Calculated properties

| compound | symmetry | case | method | remark | result | lab value |
|---|---|---|---|---|---|---|
| CrNi$_2$In | No. 221 | - | DFT (PBEsol) | - | density 8.925 g/cm³; mean distance to the nearest neighbour 2.466 Å; lattice constant a 5.958 Å; mean distance from the In site to its 8 nearest neighbours 2.705 Å | - |
| LiBi$_2$NbO$_6$ | No. 146 | R3 site ordering, fraction of unlike pairs = 71% | HSE12s | doubtful: a label or description may not fit the structure that was computed | computed band gap 4.22 eV | - |
| Li3MgPd4Zn4 | Cm | - | DFT (PBEsol) | - | density of states within about 0.4 eV of the Fermi level 0.261 states/eV per atom | - |
| Hf$_2$CSe | No. 194 | - | DFT (r2SCAN) | - | density of states within about 0.2 eV of the Fermi level 0.166 states/eV per atom; shear modulus (Hill average) 122.1 GPa; Young's modulus (Hill average) 296.4 GPa; elastic constant C11 317.4 GPa; elastic constant C12 88.01 GPa; elastic constant C13 101.6 GPa | - |
| Ca$_2$AgAuAs$_2$ | No. 187 | - | MACE-MPA-0 (machine-learned potential) | - | shear modulus (Hill average) 26.83 GPa; Young's modulus (Hill average) 69.33 GPa; elastic constant C11 123.0 GPa; elastic constant C12 61.45 GPa; elastic constant C13 32.22 GPa; elastic constant C33 56.45 GPa | - |
| Pb$_4$SnS$_3$Se$_2$ | No. 139 | - | hybrid DFT (HSE06) | - | volume 27.3 Å³/atom | - |
| Hf4Pd5In | P4/mmm | - | DFT (r2SCAN) | - | elastic constant C33 178.8 GPa; elastic constant C44 37.70 GPa; Poisson's ratio (Hill average) 0.383; longitudinal speed of sound in a polycrystal 3.905 km/s; transverse speed of sound in a polycrystal 1.700 km/s; elastic Debye temperature 217.6 K | - |
| Cs2PbClI3 | Immm | - | DFT (PBEsol) | - | energy of formation -1.42 eV/atom | - |
| Ga$_6$AlSb$_3$As$_4$ | No. 44 | - | DFT (PBEsol) | - | energy of formation -0.22 eV/atom | - |
| C$_2$H$_4$N$_2$NiO$_4$ | No. 14 | - | hybrid DFT (HSE06) | not the ground state | hole mass (harmonic mean over directions) 4.474 m_e; largest spin moment on one atom 1.752 μB | - |
| Pb$_2$SnZn$_2$Se$_5$ | No. 107 | - | hybrid DFT (HSE06) | - | computed band gap 0.50 eV | - |
| Ga$_2$TeS | No. 187 | P3m1 site ordering, fraction of unlike pairs = 0% | r2SCAN+D3(BJ) | - | volume 25.7 Å³/atom | - |
| γ-lead tetragermanate | - | - | HSE12s | - | volume 12.6 Å³/atom | volume 12.59 Å³/atom (diffraction) |
| Mn5Ga3 | I4/mcm | - | DFT (PBEsol) | - | net moment 1.35 μB/atom | - |
| Mn$_{14}$FeSn | No. 38 | - | DFT (r2SCAN) | - | density of states within about 0.4 eV of the Fermi level 0.689 states/eV per atom; spin polarisation near the Fermi level -46.27 %; largest spin moment on one atom 3.846 μB | - |
| Lu$_3$O | No. 193 | +1.6% (10$\bar{1}$0) biaxial strain | hybrid DFT (HSE06) | - | volume 22.5 Å³/atom | - |
| MoWN$_2$ | No. 187 | at p = 10 GPa | DFT (r2SCAN) | - | volume 9.9 Å³/atom | - |
| Sc$_2$ZrTiCo$_4$ | No. 123 | - | DFT (PBEsol) | - | transverse speed of sound in a polycrystal 2.983 km/s; elastic Debye temperature 408.7 K | - |
| TiAl3-type Pd$_3$In | - | uniaxially strained by +1.5% along [100] | TASK | - | computed band gap 0.00 eV | - |
| Hg$_7$Al | No. 225 | - | PBEsol+D3(BJ)-ATM | - | bulk modulus 61 GPa | - |
| Co$_2$PdNi$_3$ | No. 10 | - | DFT (r2SCAN) | - | density of states within about 0.2 eV of the Fermi level 0.856 states/eV per atom; spin polarisation near the Fermi level -69.22 %; largest spin moment on one atom 1.983 μB | - |
| cubic STO | - | -2.4% (111) biaxial strain | SevenNet-l3i5 (machine-learned potential) | - | energy relative to the unstrained cell 15.15 meV/atom; mean in-plane stress, positive in tension -8.493 GPa | - |
| Ta$_6$S | No. 2 | - | DFT (PBEsol) | - | volume 17.1 Å³/atom | volume 17.26 Å³/atom (diffraction) |
| LiPtSn | No. 216 | - | DFT (r2SCAN) | - | energy of formation -0.59 eV/atom | - |